At the DFT-LDA level, ordered Hf$_{0.5}$Ti$_{0.5}$O$_2$ (space group #6) shows a volume of 9.9 Å³/atom.
According to PET-OMAD-S (machine-learned potential), γ-Si3N4 (space group Fd-3m) (-1.6% uniaxial strain along [110]) has a volume of 8.2 Å³/atom. As measured, unstrained Si3N4 (P63/m) has a volume of 10.40 Å³/atom (295 K, diffraction).
At the rVV10 level, C$_{16}$H$_8$F$_2$N$_2$Te$_2$ (space group #14) shows a volume of 12.1 Å³/atom.
According to PET-OMat-S (machine-learned potential), the potassium indium titanium chloride KIn2TiCl6 (space group R3) (-3% uniaxial strain along [1-100]) has a volume of 31.3 Å³/atom.
According to r2SCAN meta-GGA, C$_3$Ti$_2$V$_2$ (space group #166) has a volume of 10.6 Å³/atom.
At the HSE06 hybrid DFT level, Ge$_3$Se$_8$Sr$_2$ (space group #12) shows a volume of 26.9 Å³/atom.
At the HSE06 hybrid DFT level, GeO$_2$ (space group #12) (+0.5% uniaxial strain along [001]) shows a volume of 21.9 Å³/atom. In experiments on unstrained GeO2 (P42/mnm), the volume is 9.20 Å³/atom (diffraction).
At the r2SCAN meta-GGA level, Al$_5$RhTi$_4$ (space group #123) shows a volume of 15.6 Å³/atom.
According to DFT (PBEsol), Ta2TiSiC4 (space group P3m1) (P3m1 order with 40% unlike pairs) has a volume of 12.7 Å³/atom.
According to DFT (PBEsol), N$_3$Pt$_2$Sb (space group #4) has a volume of 14.5 Å³/atom.
At the r2SCAN meta-GGA level, epsilon-NTi$_2$ (-1.2% biaxial strain in the (110) plane) shows a volume of 12.1 Å³/atom. Experiment gives unstrained NTi2 (P42/mnm) a volume of 12.37 Å³/atom (diffraction).
According to DFT (PBEsol), Ga6NP5 (space group P3m1) (-0.5% biaxial strain in the (0001) plane) has a volume of 18.5 Å³/atom.
At the DFT (PBEsol) level, ordered Ba$_{0.5}$Sr$_{0.5}$TiO$_3$ (space group #123) shows a volume of 12.2 Å³/atom.
According to r2SCAN meta-GGA, Cd3HgSe4 (space group Pm) has a volume of 29.1 Å³/atom.
At the DFT (PBEsol) level, La4Pd3Rh (space group Cm) (Cm order) shows a volume of 24.0 Å³/atom.
According to DFT (PBEsol), Pb$_5$Se$_6$Sn (space group #164) (+3% biaxial strain in the (11-20) plane) has a volume of 29.1 Å³/atom.
According to rVV10, C$_6$H$_{18}$SSi$_2$ (space group #15) (at 2 GPa) has a volume of 8.5 Å³/atom. Experiment gives C6H18SSi2 (C2/c) at ambient pressure a volume of 10.43 Å³/atom (100 K, diffraction).
According to PET-MAD-S 1.6+D3(BJ) (machine-learned potential), ordered In$_{0.25}$Al$_{0.75}$P$_{0.5}$Sb$_{0.25}$As$_{0.25}$ (space group #8) (+2% biaxial strain in the (100) plane) has a volume of 24.7 Å³/atom.
According to CHGNet 0.3.0 (machine-learned potential), Cr3Si-type AlMo$_3$ has a volume of 15.5 Å³/atom.
According to r2SCAN+D3(BJ), C$_5$H$_5$BO$_4$ (space group #14) has a volume of 9.5 Å³/atom. When C5H5BO4 (P21/c) is measured, the volume is 9.85 Å³/atom (100 K, diffraction).
At the r2SCAN meta-GGA level, Al$_3$Co$_2$Nb (space group #123) shows a volume of 13.0 Å³/atom.
At the r2SCAN meta-GGA level, Mn$_4$N (space group #221) (-0.8% uniaxial strain along [111]) (remark: doubtful) shows a volume of 12.6 Å³/atom. When unstrained Mn4N (Pm-3m) is measured, the volume is 11.57 Å³/atom (diffraction).
At the r2SCAN meta-GGA level, Cd5Hg3Se6Te2 (space group R3m) (-0.75% uniaxial strain along [1-100]) shows a volume of 30.6 Å³/atom.
According to MACE-MPA-0 (machine-learned potential), Mn$_4$Pt$_3$ (space group #146) (at 15 GPa) (remark: not the ground state) has a volume of 13.2 Å³/atom.
According to HSE06 hybrid DFT, ordered Ga$_{2.5}$Al$_{0.5}$BN$_4$ (space group #156) (at 12 GPa) has a volume of 9.4 Å³/atom.
According to HSE06+D3(BJ), C2H2N2S (space group Pnma) has a volume of 14.3 Å³/atom.
According to SevenNet-0 (machine-learned potential), CdZn4Se3Te2 (space group Cm) (+0.8% biaxial strain in the (001) plane) has a volume of 27.2 Å³/atom.
At the SG4 level, Al$_5$Cu$_6$Nb (space group #65) shows a volume of 13.4 Å³/atom.
According to PET-OMat-S+D3(BJ) (machine-learned potential), C$_8$H$_{12}$O$_4$ (space group #2) has a volume of 7.9 Å³/atom. In the lab, it shows a volume of 8.83 Å³/atom (296 K, diffraction).
At the DFT (PBEsol) level, Cd$_2$O$_8$Zr$_3$ (space group #12) (+0.5% biaxial strain in the (010) plane) shows a volume of 14.2 Å³/atom.
According to DFT (PBEsol), Cr$_2$HgO$_4$ (space group #141) (-2% biaxial strain in the (100) plane) has a volume of 11.3 Å³/atom. Experiment gives unstrained Cr2HgO4 (Fd-3m) a volume of 11.53 Å³/atom (293 K, diffraction).
At the PET-OMAD-S (machine-learned potential) level, ordered BeS$_{0.5}$Se$_{0.5}$ (space group #122) shows a volume of 15.5 Å³/atom.